{"formula": "Ni6CuAu5", "sg": "No. 25", "xc": "r2SCAN meta-GGA", "remark": "doubtful", "net magnetic moment [μB/atom]": 0.3}
{"formula": "cubic KBH4", "sg": "No. 216", "case": "(110) facet, d_slab = 7.1 Å", "xc": "HSE06+D3(BJ)", "electron affinity [eV]": 1.1}
{"formula": "α-PbO2-type SnO2", "sg": "No. 60", "case": "(001) facet, d_slab = 7.9 Å", "xc": "DFT (PBEsol)", "calculated band gap [eV]": 0.7, "measured": "SnO2 (Pbcn): band gap 3.74 eV (film, optical transmission)"}
{"formula": "ZrSi2N4", "sg": "No. 9", "xc": "SevenNet-l3i5+D3(BJ) (machine-learned potential)", "formation energy [eV/atom]": -1.2}
{"formula": "BN", "case": "(110)-oriented slab, ~8 Å thick, outermost B replaced by Al", "xc": "revPBE", "electron affinity [eV]": 2.5}
{"formula": "ordered Hf0.5Zr0.5As2", "sg": "No. 31", "case": "(100) facet, d_slab = 3.6 Å", "xc": "DFT-LDA", "mean distance to the nearest neighbour [Å]": 2.538, "distance between the film's outermost nuclei [Å]": 2.458, "shortest distance between two atoms [Å]": 2.469}
{"formula": "SiGeN2O", "sg": "Cc", "xc": "r2SCAN meta-GGA", "volume [Å³/atom]": 13}
{"formula": "NiAl3", "sg": "P21/m", "xc": "DFT (PBEsol)", "density of states within about 0.2 eV of the Fermi level [states/eV per atom]": 0.391}
{"formula": "Hf2Ag", "sg": "No. 139", "case": "(001) facet, d_slab = 17.7 Å", "xc": "DFT (PBE)", "work function [eV]": 3.8}
{"formula": "GaAlO3", "sg": "No. 8", "case": "neutral gallium vacancy (6-fold site), periodic cell with 30 atoms", "xc": "DFT (PBE)", "mean outward shift of the defect site's first shell of neighbours [Å]": 0.164, "largest shift of a host atom [Å]": 0.319}
{"formula": "Cd3ZnTe3Se", "sg": "R3m", "xc": "DFT (PBE)", "energy of mixing from Cd3ZnTe4 and Cd3ZnSe4 in the P-43m structure [meV/atom]": 11.15, "hole mass (harmonic mean over directions) [m_e]": 0.178}
{"formula": "Heusler VCo2Sn", "case": "(110) facet, d_slab = 6.4 Å", "xc": "DFT (PBE)", "density of states within about 0.2 eV of the Fermi level [states/eV per atom]": 1.245, "spin polarisation near the Fermi level [%]": 36.97, "largest spin moment on one atom [μB]": 0.860}